PW91 predicts that PtNi3GeSi3 [Pm] (remark: doubtful: it includes the strain energy of another functional's geometry) has a formation energy per atom of -0.45 eV per atom.
PBEsol gives In3PSb2 [Imm2, #44] a formation energy per atom of -0.09 eV per atom.
SevenNet-l3i5 (machine-learned potential) predicts that Mg3PAs [Pmm2] has a formation energy per atom of -0.58 eV per atom.
PBE+D3 predicts that tetragonal SnP (remark: doubtful: it includes the strain energy of another functional's geometry) has a formation energy per atom of -0.05 eV per atom.
PET-OMAD-S (machine-learned potential) predicts that ScBN2 [R3m] has a formation energy per atom of -0.80 eV per atom.
PBEsol gives Ti3SiSe8 [C2/m] a formation energy per atom of -0.79 eV per atom.
LDA predicts that In2GeGa2Te5 [R3m, #160] (remark: doubtful: it includes the strain energy of another functional's geometry) has a formation energy per atom of -0.21 eV per atom.
SevenNet-l3i5 (machine-learned potential) gives ordered Ta1.5Nb0.5TiC3 [Pm, #6] a formation energy per atom of -0.75 eV per atom.
PBEsol predicts that ordered Hf0.5Ti0.5O2 [P-4m2, #115] (remark: doubtful: it includes the strain energy of another functional's geometry) has a formation energy per atom of -3.34 eV per atom. In the lab, HfTiO4 (orthorhombic alpha-PbO2 type, disordered, Pbcn) shows a formation enthalpy of -2034 kJ/mol (powder, 298 K, oxide-melt solution calorimetry with tabulated oxide enthalpies).
PW91 predicts that Sc4YInN6 [Pm, #6] (remark: doubtful: it includes the strain energy of another functional's geometry) has a formation energy per atom of -1.51 eV per atom.
r2SCAN+rVV10 predicts that YGaN2 [R-3m, #166] (remark: doubtful: it includes the strain energy of another functional's geometry) has a formation energy per atom of -1.07 eV per atom.
PET-OMat-S (machine-learned potential) gives ordered HgS0.5Se0.25Te0.25 [P1, #1] (P1 ordered phase, 50% dissimilar pairs) a formation energy per atom of -0.13 eV per atom.
PBEsol gives cubic inverse perovskite Ca3GeO a formation energy per atom of -1.61 eV per atom.
LDA gives Zn2SiO4 [I4/mmm] a formation energy per atom of -1.86 eV per atom. As measured, Zn2SiO4 (R-3) has a formation enthalpy of -1636.7 kJ/mol (298 K).
r2SCAN gives ordered Ta0.625Nb0.375C [R-3m, #166] a formation energy per atom of -0.73 eV per atom.
PBE predicts that Ba2GaPO6 [Pmm2, #25] has a formation energy per atom of -2.27 eV per atom.
optB88-vdW predicts that Pd3Co3Si2Ge [Pm] (remark: doubtful: it includes the strain energy of another functional's geometry) has a formation energy per atom of -0.26 eV per atom.
r2SCAN predicts that CuNiRh2F12 [P-1, #2] (remark: doubtful: it includes the strain energy of another functional's geometry) has a formation energy per atom of -1.84 eV per atom.
rSCAN predicts that MoSSe [P-3m1, #164] (remark: doubtful: it includes the strain energy of another functional's geometry) has a formation energy per atom of -0.85 eV per atom.
PBEsol predicts that ZrSnS4 [Cmmm, #65] has a formation energy per atom of -0.89 eV per atom.
vdW-DF-cx predicts that ReMo3S4Se4 [Pm, #6] (remark: doubtful: it includes the strain energy of another functional's geometry) has a formation energy per atom of -0.76 eV per atom.
PBE+U predicts that NaSrMnO3 [Cmce, #64] has a formation energy per atom of -2.21 eV per atom.
SevenNet-0 (machine-learned potential) predicts that MoRhIr2 [P3m1] has a formation energy per atom of -0.14 eV per atom.
LDA gives PbZnS2 [R-3m, #166] a formation energy per atom of -0.60 eV per atom.